Simulation summary

A (11-20)-oriented surface of lithium aluminum disulfide (LiAlS$_{2}$) (P3m1) (11.3 Å thick) was studied in r2SCAN, where its VBM depth below vacuum equals 6.34 eV. ScInN2 (P4/mmm) was studied in GW (G₀W₀@PBE), where its calculated energy band gap equals 0.97 eV. w-boron nitride was studied in RPBE, where its calculated smallest valence-to-conduction band gap at the same k-point equals 8.420 eV. Measurements on BN (hexagonal layered, P63/mmc) find a smallest direct gap of 6.36 eV (film, 300 K, photocurrent excitation spectroscopy). Ga$_{2}$AlAs$_{2}$Sb (Pmn2$_{1}$) was studied in PBE, where its calculated smallest valence-to-conduction band gap at the same k-point equals 0.537 eV. Within r²SCAN+D3(BJ), I incorporated on the S sublattice (I$_\text{S}$) (site 1 of 2) in In$_{3}$GaSe$_{2}$S$_{2}$ (P3m1) (x_I = 25%) is found to have a calculated HOMO-LUMO gap of 0.000 eV. Within PET-MAD-S 1.6 (machine-learned potential), YGa$_{3}$ (P6$_{3}$/mmc) is found to have a V/N of 19.3 Å³ per atom. Within r2SCAN, a (001)-oriented surface of aluminum (Al) (8.1 Å thick) is found to have a WF of 4.46 eV. Experiment gives it a work function of 4.41 eV (fcc, (001) face). Within r²SCAN+D3(BJ), Se substituting for N (site 3 of 5) in Ga6N5P (Cm) (1 in 10) is found to have a substitution energy of 2.42 eV. Within TPSS, a (100)-oriented surface of silver selenide (Ag$_{2}$Se) (P2$_{1}$2$_{1}$2$_{1}$) (9.0 Å thick) is found to have an E$_{vac}$ − E$_{CBM}$ of 4.15 eV. Al substituting for Ge (next to 3 Ir and 6 Pd) in IrPdGe (P31m) (1 in 9) was studied in PBE, where its substitution energy equals -0.57 eV. ScIn$_{2}$N$_{3}$ (Cmc2$_{1}$) was studied in PET-OMat-S+D3(BJ) (machine-learned potential), where its bulk modulus B equals 130 GPa. Hf$_{2}$ZrTiN$_{4}$ (P2/m) was studied in SCAN (remark: doubtful: it includes the strain energy of another functional's geometry), where its formation enthalpy equals -1.96 eV/atom. Within GFN1-xTB (tight binding), ordered InAs$_{0.75}$P$_{0.25}$ (P-43m) is found to have a V/N of 27.7 Å³ per atom. Within PBE, a neutral Hg-on-Cd antisite (Hg$_\text{Cd}$) (next to 1 S and 3 Se) in Cd$_{2}$HgS$_{2}$Se (P3m1) (relative to the pure elements, supercell of 24 atoms) is found to have a formation energy E$_{f}$ of 0.85 eV. zinc-blende gallium nitride was studied in LAK, where its V/N equals 11.9 Å³ per atom. In experiments on GaN (P63mc), the volume is 11.52 Å³/atom (diffraction). Within r2SCAN, Hf incorporated on the Zr sublattice (Hf$_\text{Zr}$) in ZrCuSi$_{2}$ (P4/nmm) (x_Hf = 12.5%) is found to have a density of states within about 0.4 eV of the Fermi energy of 0.369 states/eV per atom. Y$_{2}$Al$_{3}$In$_{3}$N$_{8}$ (R-3m) was studied in PW91, where its formation enthalpy equals -0.80 eV/atom. A (10-10)-oriented surface of R8 germanium (3.6 Å thick hydrogen-passivated film) was studied in PBE, where its surface energy γ relative to the bulk crystal and gas-phase H$_{2}$ equals 0.236 J/m². Within PET-MAD-S 1.6 (machine-learned potential), AgBiS (Pnma) is found to have a formation enthalpy of -0.13 eV/atom. A (110)-oriented surface of aluminum arsenide (AlAs) (14.2 Å thick) was studied in SCAN, where its VBM depth below vacuum equals 5.59 eV. Measurements on AlAs (F-43m) find an ionisation energy of 6 eV. Within LDA, a neutral Ti-on-Cu antisite (Ti$_\text{Cu}$) in TiCu (P4/nmm) (-1.5% biaxial strain in the (001) plane, 32-atom supercell) is found to have a mean radial shift ⟨Δr⟩ of the defect's first neighbours (negative if inward) of 0.023 Å and a maximum atomic displacement in the host lattice of 0.079 Å. Within vdW-DF-cx, a (11-20)-oriented surface of ZrTa$_{2}$C$_{3}$ (P-3m1) (9.6 Å thick) is found to have a density of states within about 0.2 eV of the Fermi energy of 0.350 states/eV per atom. Within LDA, an atomically thin sheet of gallium selenide (GaSe) (P-6m2) (2 layers thick) is found to have a VBM depth below vacuum of 5.67 eV. In experiments on GaSe (P-6m2), the ionisation energy is 5.4 eV (ultraviolet photoemission in ultrahigh vacuum). A (100)-oriented surface of Mg$_{5}$CdO$_{6}$ (C2/m) (13.9 Å thick) was studied in PBE, where its mean distance to the closest neighbouring atom equals 2.095 Å, its geometric slab thickness excluding atomic radii equals 12.71 Å and its minimum nearest-neighbour distance equals 2.037 Å. A (100)-oriented surface of In$_{2}$Al$_{2}$S$_{5}$O (C2) (18.1 Å thick) was studied in PBEsol, where its VBM depth below vacuum equals 5.70 eV. Within PBE, an atomically thin sheet of HfGe$_{3}$Se$_{6}$S$_{2}$ is found to have a mean distance to the closest neighbouring atom of 2.561 Å, a thickness between the outermost atoms of 3.188 Å, a unit-cell edge length a of 7.238 Å, an avg. distance from Ge to its 6 NNs of 2.570 Å and an avg. distance from Hf to its 6 NNs of 2.652 Å. Within PBE+D3(BJ), the (11-20) surface of Ca2N (R-3m) (9.0 Å film) is found to have a density of states within about 0.2 eV of the Fermi energy of 0.343 states/eV per atom. Within LDA, PbMnCl2I2 (P2/m) is found to have a net spin moment of 0.83 μ_B/atom. Within PBE, HfZrTiSiO$_{8}$ (I-4m2) is found to have a relative permittivity ε$_{r}$ (electronic contribution, averaged over directions) of 4.588, a zero-frequency electronic refractive index (directional average) of 2.142 and a birefringence Δn (n$_{e}$ − n$_{o}$) of 0.152. Within PBE, a neutral Ru-on-Cu antisite (Ru$_\text{Cu}$) in RuCuAl$_{4}$ (I422) (relative to the pure elements, supercell of 24 atoms) (remark: doubtful: it includes the strain energy of another functional's geometry) is found to have a formation energy E$_{f}$ of -0.10 eV. Within PBEsol, a neutral Si monovacancy (V$_\text{Si}$) (site 3 of 6) in ordered Si$_{0.5}$Ge$_{0.5}$ (P3m1) (cell size N$_{atoms}$ = 36) is found to have a calculated HOMO-LUMO gap of 0.000 eV. Within optB88-vdW, Al incorporated on the Sn sublattice (Al$_\text{Sn}$) in cadmium tin arsenide (CdSnAs$_{2}$) (R-3m) (1 in every 7 substituted) (remark: doubtful: it includes the strain energy of another functional's geometry) is found to have a substitution energy of -0.51 eV.